Al1 B1 N1 P1 (space group No. 156), under 8 GPa pressure / DFT (PBEsol) / lowest Γ-point phonon frequency excluding acoustic modes (imaginary reported as negative) 171.1 cm-1 / direction-averaged lattice contribution to the thermal conductivity at 300 K 228.4 W/m-K / 300 K lattice thermal conductivity (LTC) transverse to the c axis 273.7 W/m-K / κ_L,c(300 K) 137.7 W/m-K / lattice thermal conductivity (κ_xx + κ_yy + κ_zz)/3 at 300 K with one isotope per element 233.7 W/m-K
rock-salt LaTe (space group Fm-3m), -1.5% biaxial strain in the (111) plane / DFT (PBE) / calculated VBM–CBM gap 0.00 eV; vs experiment: unstrained LaTe (NaCl type, Fm-3m): band gap = 0 eV (a metal, no gap)
alpha-NaFeO2-type potassium bismuth disulfide / r2SCAN+rVV10 / calculated smallest direct gap 2.089 eV; vs experiment: KBiS2 (alloy, Fm-3m): band gap = 1.23 eV (diffuse reflectance)
HfNiGe (space group F-43m) / GW (G0W0@PBE) / calculated smallest direct gap 1.975 eV
BAlN2 (space group P-4m2) / HSE06@PBE / calculated VBM–CBM gap 4.44 eV
C15 ZrZn2 (space group Fd-3m), -1% uniaxial strain along [001] / DFT (PBE) / average DOS within approximately ±0.2 eV of the Fermi level 1.229 states/eV per atom
Al1 In1 N2 (space group No. 166) / DFT (PBEsol) / D_calc 6.762 g/cm^3 / mean NN distance 2.139 Å / cell length a 3.076 Å / c-axis length 15.27 Å / average distance from the Al site to its 6 nearest neighbors 2.090 Å
zinc-blende gallium(III) phosphide (space group No. 216), -2.4% isotropic strain within the (001) plane / PET-OMAD-S (machine-learned potential) / V/N 19.6 Å3/atom; vs experiment: unstrained GaP (F-43m): volume = 20.24 Å³/atom (diffraction)